DFT results

Q: What does PBE give for Pb$_{4}$S$_{3}$Se (I4/mmm, #139)?
A: The a is 6.076 Å and the lattice constant c is 12.09 Å.

Q: What does revPBE give for orthorhombic CsPbBr3 (Pnma)?
A: The calculated band-gap energy is 2.97 eV.

Task: estimate the PBE result for the (001) facet of PtCu$_{2}$ (I4/mmm, #139) (thickness t = 19.6 Å) (remark: doubtful: it includes the strain energy of another functional's geometry).
Answer: surface energy γ 1.56 J m-2

Task: estimate the PW91 result for the (100) facet of Pt$_{2}$GeSi (Pmn2$_{1}$, #31) (thickness t = 7.3 Å) (remark: doubtful: it includes the strain energy of another functional's geometry).
Answer: surface energy γ 1.23 J m-2

Q: What does HSE06 give for Zn$_{2}$SSe (R3m, #160)?
A: The calculated band-gap energy is 2.71 eV.

Task: estimate the optB88-vdW result for 2H-MoTe2 (P63/mmc).
Answer: calculated widest gap in the density of states around E$_{F}$ 0.719 eV and calculated highest occupied to lowest unoccupied eigenvalue gap 0.719 eV
Experiment gives it a band gap of 1.0 eV (2H, bulk, indirect).

Task: estimate the BLYP result for a hafnium-on-tantalum substitution in Ta$_{2}$O$_{5}$ (Pbam, #55) (1/8 substitution) (remark: doubtful: it includes the strain energy of another functional's geometry).
Answer: ΔE$_{sub}$ 0.69 eV

Task: estimate the PET-MAD-S 1.6+D3(BJ) (machine-learned potential) result for a sheet of SnSi$_{3}$S$_{4}$Se$_{4}$.
Answer: average in-plane Young's modulus Y$_{2D}$ 79.70 N/m

Q: What does PBE+D3(BJ) give for a sheet of PtS$_{2}$ (P-3m1, #164) (1-layer)?
A: The cleaving energy is 0.58 J m-2.

Task: estimate the BLYP result for the (001) facet of B27 FeB (thickness t = 8.0 Å).
Answer: total magnetic moment per atom 0.92 μB per atom

Q: What does MS2 give for a strontium-on-yttrium substitution in YBiAl$_{2}$O$_{6}$ (R32, #155) (1/4 substitution)?
A: The calculated widest gap in the density of states around E$_{F}$ is 2.576 eV and the calculated highest occupied to lowest unoccupied eigenvalue gap is 0.000 eV.

Q: What does PBE give for the (010) facet of LiCa$_{4}$GaAs$_{4}$ (Cm, #8) (thickness t = 6.4 Å)?
A: The conduction band minimum below the vacuum level is 3.20 eV.

Q: What does revPBE give for dhcp La?
A: The density of states within about 0.2 eV of the Fermi energy is 1.648 states/eV per atom.

Task: estimate the PBEsol result for HfAl$_{2}$Ru$_{3}$ (P-3m1, #164).
Answer: density of states within about 0.4 eV of the Fermi energy 0.590 states/eV per atom, G$_{VRH}$ 102.3 GPa, Young's modulus E in the Hill approximation 265.2 GPa, highest zone-center phonon frequency of the computed cell 322.4 1/cm, Drude plasma energy ħω_p averaged over directions 4.473 eV and basal-plane Drude plasma energy ħω_p 4.591 eV

Q: What does RPBE give for the (10-10) facet of L11 NiCu (thickness t = 4.3 Å)?
A: The total magnetic moment per atom is 0.20 μB per atom.

Q: What does PBEsol give for the (110) facet of chalcopyrite AgGaS$_{2}$ (thickness t = 8.0 Å)?
A: The ionization energy is 5.96 eV.

Task: estimate the PBEsol result for HfZr$_{3}$Ga$_{2}$ (Fmm2, #42).
Answer: mean atomic volume 19.5 Å³ per atom

Task: estimate the HSE06 result for MgZnTe2 (P-4m2).
Answer: calculated widest gap in the density of states around E$_{F}$ 2.481 eV and calculated highest occupied to lowest unoccupied eigenvalue gap 2.481 eV

Task: estimate the PBEsol result for a neutral missing nitrogen atom (site 5 of 7) in Hf$_{7}$ZrCN$_{7}$ (P1, #1) (32-site supercell, all Δμ = 0 relative to the elemental phases) (remark: doubtful).
Answer: energy of formation 3.60 eV

Task: estimate the HSE06 result for the (11-20) facet of In$_{3}$PAs$_{2}$ (P3m1, #156) (thickness t = 8.5 Å).
Answer: calculated direct band gap 1.682 eV
In the lab, bulk In3PAs2 (alloy, F-43m) shows a band gap of 0.7 eV (0 K, transmission edge and photoluminescence).

Task: estimate the LDA (VWN) result for ZrTe$_{2}$ (P-3m1, #164).
Answer: density of states within about 0.2 eV of the Fermi energy 0.346 states/eV per atom and average electron speed at the Fermi level 5.349 10⁵ m/s

Task: estimate the PBE result for the (11-20) facet of AgBiS$_{2}$ (R-3m, #166) (thickness t = 8.0 Å).
Answer: conduction band minimum below the vacuum level 3.83 eV

Task: estimate the PBEsol result for a neutral boron-on-arsenic antisite defect in cubic BAs (F-43m, #216) (B-rich limit, 54-atom supercell) (remark: doubtful).
Answer: energy of formation 2.29 eV

Q: What does PET-OMat-S (machine-learned potential) give for the (11-20) facet of MnCu (R-3m, #166) (thickness t = 7.7 Å) (remark: not the ground state)?
A: The surface energy γ is 1.73 J m-2.